| Compound | Space group | Theory | Cell volume per atom [A^3/atom] | measured |
|---|---|---|---|---|
| strontium magnesium diphosphate | P-1 | r2SCAN+rVV10 | 11.8 | SrMgP2O7 (P21/c): volume = 12.72 Å³/atom (293 K, diffraction) |